First-principles data

In2NP (space group P-6m2) / rev-vdW-DF2 (remark: doubtful) / density of electronic states g(E) within roughly 0.2 eV on either side of the Fermi level 0.204 states/eV per atom
MnSe (space group P63/mmc), +1.5% biaxial strain in the (10-10) plane, other dimensions held / GGA-PBE / total magnetic moment per atom 0.00 μ_B/atom
Ruddlesden–Popper Li2SrTa2O7 (space group I4/mmm), -1.2% (001) biaxial strain / SevenNet-l3i5 (machine-learned potential) (remark: without LO-TO splitting) / highest optical phonon frequency at Γ 759 cm^-1
α-Pt2Si / CHGNet 0.3.0 (machine-learned potential) (remark: doubtful; without LO-TO splitting) / highest optical phonon frequency at Γ 212 cm^-1
Hf4SeS3Te4, sheet, -1% biaxial strain in its plane / GGA-PBE (remark: doubtful) / workfunction 4.72 eV
MgSn3Zn2O6 (space group P3m1) / SevenNet-0 (machine-learned potential) (remark: without LO-TO splitting) / highest optical phonon frequency at Γ 541 cm^-1
WReO6, isolated sheet, lattice parameters set to WMoO6 values / GGA-PBE (remark: doubtful) / density of electronic states g(E) within roughly 0.2 eV on either side of the Fermi level 0.220 states/eV per atom
Hg2ClI (space group I4mm) / LDA / formation energy -0.58 eV/atom
Sr2HfFeO6 (space group P4/mmm) / PET-OMat-S (machine-learned potential) / average volume per atom 13.0 Å³ per atom
Ga5Al3N8 (space group Cm), -1% strain applied along the [001] axis / GGA-PBEsol / harmonic average of the effective mass of holes over crystal directions 0.529 m_0 / energy relative to the unstrained structure 0.891 meV per atom / uniaxial tensile stress (negative in compression) -2.513 GPa
La3In (space group P63/mmc), -1.2% biaxial strain in the (10-10) plane / GGA-PBEsol / average volume per atom 30.4 Å³ per atom; vs experiment: unstrained La3In (Pm-3m): volume = 32.88 Å³/atom (diffraction)
L12 FeAu3 / WC (remark: not the ground state; doubtful) / average band velocity magnitude at EF 2.181 10⁵ m/s
In3GaSe4 (space group P3m1), +1% (0001) biaxial strain / HSE06@PBE / theoretical bandgap energy 0.68 eV
HgTe (space group P3221) / MACE-MPA-0+D3(BJ) (machine-learned potential) / modulus of rigidity (Hill average) 13.90 GPa / aggregate Young's modulus Y (VRH) 36.35 GPa / C11 46.74 GPa / C12 15.95 GPa / C13 27.48 GPa / C33 54.16 GPa; vs experiment: HgTe (F-43m): shear modulus = 14.7 GPa, Young's modulus = 39.4 GPa (290 K, Hill average from single-crystal stiffnesses)
Ge3Si (space group P-4m2), -3% (100) biaxial strain / GGA-PBEsol / energy relative to the unstrained structure 21.96 meV per atom / average in-plane stress (tensile positive) -5.239 GPa
SrZrPt2Bi2 (space group R3m) / RPBE (remark: doubtful: it includes the strain energy of another functional's geometry) / formation energy -0.72 eV/atom
SnGeSb4Te8 (space group Cm), -1.5% (100) biaxial strain / PBE+D3(BJ) (remark: doubtful: the gap is so narrow that the bands may be crossed or inverted) / theoretical smallest valence-to-conduction band gap at the same k-point 0.128 eV
K2BiNbO6 (space group Fm-3m) / HSE06@PBE / theoretical bandgap energy 2.17 eV
cubic Ti2C / LDA / formation energy -0.73 eV/atom
GdSmIr2B8 (space group I4/mmm) / PBE+U / formation energy -0.61 eV/atom
YSc2InN4 (space group P2/m) / MACE-MPA-0 (machine-learned potential) / modulus of rigidity (Hill average) 121.4 GPa / aggregate Young's modulus Y (VRH) 295.4 GPa / Hill-averaged Poisson ratio 0.216 / polycrystalline P-wave velocity 7.638 km s⁻¹ / transverse wave speed cT in a polycrystalline solid 4.594 km s⁻¹ / θD from the mean sound velocity 649.8 K
Na2Li2Se3S (space group P3m1) / GW (G₀W₀@PBE) / theoretical smallest valence-to-conduction band gap at the same k-point 1.506 eV
InGa2P2As (space group Imm2), +2.4% strain along the [100] axis, no transverse cell relaxation / GGA-PBE / energy relative to the unstrained structure 5.045 meV per atom / uniaxial tensile stress (negative in compression) 2.771 GPa
CuInO2 (space group P4mm) / PBE+D3(BJ) / average volume per atom 12.1 Å³ per atom; vs experiment: CuInO2 (R-3m): volume = 13.60 Å³/atom (diffraction)